Computed values

Compound, Space group, Case, lab value, Method, Remark, Result
hexagonal CoNiMn2, #187, lattice parameters set to CoNiPt2 values, -, AM05, -, D(E) averaged from about 0.2 eV below to about 0.2 eV above EF 1.216 states/eV per atom; spin polarization P close to the Fermi level -61.41 %; largest on-site spin moment 3.404 Bohr magnetons
tetragonal Nb3Ru4Cu, #139, -, -, DFT-LDA, -, D(E) averaged from about 0.2 eV below to about 0.2 eV above EF 0.363 states/eV per atom
hexagonal Ni3AuAl2, #191, lattice parameters set to Ni3AuIn2 values, -, DFT (PBEsol), doubtful, D(E) averaged from about 0.2 eV below to about 0.2 eV above EF 0.813 states/eV per atom; largest on-site spin moment 0.000 Bohr magnetons
FeB, Cmcm, -, "FeB (Pnma): ordered moment 1.1 μB (for Fe, 4 K, magnetisation)", TPSS, -, D(E) averaged from about 0.2 eV below to about 0.2 eV above EF 0.715 states/eV per atom; avg. Fermi velocity vF 3.004 10⁵ m/s; spin polarization P close to the Fermi level -44.40 %; largest on-site spin moment 1.492 Bohr magnetons
tetragonal Ir2Pd2SbAs, #99, -, -, DFT (PBEsol), -, D(E) averaged from about 0.2 eV below to about 0.2 eV above EF 0.159 states/eV per atom
tetragonal Hf4WMn5, #123, -, -, optPBE-vdW, -, D(E) averaged from about 0.2 eV below to about 0.2 eV above EF 0.995 states/eV per atom; largest on-site spin moment 0.000 Bohr magnetons
Pb2WTiO6, C2/m, -, -, HISS, -, D(E) averaged from about 0.2 eV below to about 0.2 eV above EF 0.316 states/eV per atom
TlInSe, C2/m, -, -, DFT (r2SCAN), -, D(E) averaged from about 0.2 eV below to about 0.2 eV above EF 0.154 states/eV per atom
ThSi2-type yttrium disilicide, -, -, -, hybrid DFT (HSE06), -, D(E) averaged from about 0.2 eV below to about 0.2 eV above EF 0.343 states/eV per atom
monoclinic MnRuSi2, #4, lattice parameters set to MnFeSi2 values, -, DFT (PBEsol), -, D(E) averaged from about 0.2 eV below to about 0.2 eV above EF 0.676 states/eV per atom; spin polarization P close to the Fermi level -11.66 %; largest on-site spin moment 0.357 Bohr magnetons
V6WFe, Amm2, -0.5% biaxial strain in the (001) plane, -, DFT (PBEsol), -, D(E) averaged from about 0.2 eV below to about 0.2 eV above EF 1.073 states/eV per atom; elastic strain energy 0.537 meV/atom; average in-plane stress (tensile positive) -1.306 GPa
hexagonal NiAuCu3In, #187, -, -, LAK, -, D(E) averaged from about 0.2 eV below to about 0.2 eV above EF 0.365 states/eV per atom